Pb2HfTiO6 (I4mm, No. 107), -2% biaxial strain in the (100) plane by DFT (r2SCAN) -> lattice constant c 8.069 Å, density 9.460 g/cm³, mean distance to the nearest neighbour 2.067 Å, shortest distance from Hf to its first shell of neighbours 1.961 Å, longest distance from Hf to its first shell of neighbours 2.183 Å, strain normal to the (100) plane 1.455 %
In2PBr (R3m, No. 160) by PBE+D3(BJ) -> hole mass (harmonic mean over directions) 0.692 m_e, shear modulus (Hill average) 8.73 GPa, Young's modulus (Hill average) 23.08 GPa, elastic constant C11 51.68 GPa, elastic constant C12 21.79 GPa
Co (Fm-3m), +1.2% biaxial strain in the (001) plane by DFT (PBE) -> volume 11 Å³/atom; vs lab value: unstrained Co (Fm-3m): volume 11.13 Å³/atom (291 K, diffraction)
LuH2Cl (P6/mmm, No. 191) by DFT (PBE) -> formation energy -1.1 eV/atom
PbCdS2 (R-3m) by DFT (LDA) -> theoretical smallest direct gap 1.085 eV
wurtzite LiBr (P6_3mc, No. 186) by DFT (PBE) -> theoretical band gap 4.7 eV; vs lab value: LiBr (Fm-3m): band gap 7.6 eV
rhombohedral BaTiO3 (R3m), +0.8% uniaxial strain along [0001] by DFT (PBE) -> theoretical smallest direct gap 3.194 eV; vs lab value: unstrained BaTiO3 (P4mm): smallest direct gap 3.05 eV (298 K, optical absorption)
MoWO6 (P4mm), +2.4% biaxial strain in the (110) plane, other dimensions held by DFT (PBE) (remark: doubtful: the cells may differ in a second way, such as a distortion that only some of them made, so their differences needn't come from the stated change) -> theoretical band gap 0.4 eV
FeMn2CSn (P4/mmm, No. 123) by DFT (PBE) -> density of states within about 0.2 eV of the Fermi level 0.909 states/eV per atom, spin polarisation near the Fermi level -8.17 %, largest spin moment on one atom 1.377 μB
Sn6GeC9 (R3m, No. 160) by RPBE -> volume 16 Å³/atom
Pb4Nb2O9 (P-3m1), at 4 GPa by DFT (r2SCAN) -> change in volume -4.066 %
CoPd3B2 (Fmm2, No. 42) by MACE-MPA-0 (machine-learned potential) -> formation energy 0.0 eV/atom
A7 Sb, +1% biaxial strain in the (0001) plane by DFT (PBE) -> volume 33 Å³/atom; vs lab value: unstrained Sb (R-3m): volume 30.20 Å³/atom (diffraction)
Zr2SnMoS8 (P2/m, No. 10) by DFT (PBEsol) (remark: doubtful: it includes the strain energy of another functional's geometry) -> formation energy -1.0 eV/atom
Ba3WS6 (Fm-3m, No. 225) by DFT (PBE) -> formation energy -1.3 eV/atom
coesite (SiO2), -1.5% biaxial strain in the (001) plane by non-SCC DFTB (tight binding) (remark: without LO-TO splitting) -> highest zone-center phonon frequency 1285 cm-1; vs lab value: unstrained SiO2 (P42/mnm): highest zone-centre phonon 966.2 cm⁻¹ (Raman)
Bi2Se3, atomically thin sheet by DFT (PBE) -> theoretical smallest direct gap 1.232 eV
ReRu (Pm-3m, No. 221) by optB86b-vdW -> density of states within about 0.2 eV of the Fermi level 1.770 states/eV per atom, mean Fermi velocity 3.893 10⁵ m/s, spin polarisation near the Fermi level 5.53 %, largest spin moment on one atom 0.244 μB
AlN, +1.5% biaxial strain in the (0001) plane by DFT (PBEsol) -> volume 11 Å³/atom; vs lab value: unstrained AlN (P63mc): volume 10.43 Å³/atom (diffraction)
TaNb4N5 (P-6m2, No. 187), +1% biaxial strain in the (0001) plane by DFT (PBEsol) -> lattice constant a 2.962 Å, lattice constant c 14.25 Å, density 9.554 g/cm³, mean distance to the nearest neighbour 2.224 Å, shortest distance from Nb to its first shell of neighbours 2.224 Å, longest distance from Nb to its first shell of neighbours 2.232 Å
AgCu2Sb (F-43m), at 4 GPa by DFT (r2SCAN) -> lowest optical phonon at the zone centre (negative if imaginary) 52.40 cm⁻¹
B2 NiAl, -1.6% uniaxial strain along [001] by DFT (PBEsol) -> volume 12 Å³/atom; vs lab value: unstrained NiAl (Pm-3m): volume 11.96 Å³/atom (diffraction)
β-Si3N4, started as P63 by vdW-DF-C09 -> theoretical band gap 4.1 eV; vs lab value: Si3N4 (amorphous): band gap 5.0 eV (approximate value)
PtNi4Cu5 (P4/mmm, No. 123) by DFT (PBEsol) -> lowest optical phonon at the zone centre (negative if imaginary) 74.40 cm⁻¹
W3Ta5 (P2/m) by DFT (PBE) -> density of states within about 0.2 eV of the Fermi level 0.796 states/eV per atom
Ge2SiN4 (Cc, No. 9), +1.5% biaxial strain in the (100) plane by HSE06@PBE -> theoretical band gap 3.9 eV
Ca2TiSnO6 (Fm-3m, No. 225) by DFT (PBEsol) -> density 4.679 g/cm³, mean distance to the nearest neighbour 2.100 Å, lattice constant a 7.865 Å, mean distance from the Ca site to its 12 nearest neighbours 2.781 Å
Ta2Nb3C2N3 (Amm2, No. 38) by DFT (PBEsol) -> volume 11 Å³/atom
Hg2GeSe4 (I-4, No. 82), on the lattice of Hg2SnSe4 by DFT (LDA) -> mean distance to the nearest neighbour 2.470 Å, mean distance from the Ge site to its 4 nearest neighbours 2.390 Å
CuSe, atomically thin sheet by DFT (LDA) -> work function 5.9 eV
SnSi5C6 (P3m1) by GFN1-xTB (tight binding) (remark: without LO-TO splitting) -> highest zone-center phonon frequency 881 cm-1
Hg2STe (R3m), on the lattice of Cd2STe by DFT (PBEsol) (remark: without LO-TO splitting) -> highest zone-center phonon frequency 247 cm-1